First-principles data

A (11-20)-oriented surface of α-magnesium bismuthide (d_slab = 4.7 Å) was studied in HSE06, where its calculated smallest direct gap equals 1.496 eV.
A (11-20)-oriented surface of ordered GaP0.2As0.8 (R3m, No. 160) (d_slab = 6.0 Å) was studied in PBEsol, where its calculated smallest direct gap equals 0.494 eV. When bulk GaP0.2As0.8 (alloy, F-43m) is measured, the band gap is 1.62 eV (300 K).
InAlPAs (Cc, No. 9) was studied in RPBE, where its calculated smallest direct gap equals 1.377 eV.
Within MS2, β-silicon nitride is found to have a calculated smallest direct gap of 4.926 eV. Measurements on Si3N4 (γ, spinel, Fd-3m) find a band gap of 5.05 eV (direct).